First-principles data

PBEsol predicts that cubic ReO3 (Pm-3m) has a volume of 13.1 Å³/atom. In experiments on it, the volume is 13.02 Å³/atom (diffraction). PBEsol gives A15 V3Ge a volume of 13.0 Å³/atom. In the lab, V3Ge (Pm-3n) shows a volume of 13.55 Å³/atom (diffraction). rVV10 predicts that HfGeN2 (R3m, no. 160) has a volume of 13.8 Å³/atom. SCAN predicts that NaAsCO (R3m, no. 160) has a volume of 29.1 Å³/atom. Tersoff (force field) predicts that Ge2Si (I4_1/amd, no. 141) (under biaxial strain of +1% in the (001) plane) has a volume of 22.0 Å³/atom. PBE gives tetragonal PtS (+1% [001] uniaxial strain) a volume of 19.1 Å³/atom. Experiment gives unstrained PtS (P42/mmc) a volume of 18.36 Å³/atom (diffraction). CHGNet 0.3.0 (machine-learned potential) gives RuNi (P4/mmm) a volume of 12.3 Å³/atom. PBEsol gives CaPb3S4 (Pm-3m) a volume of 25.0 Å³/atom.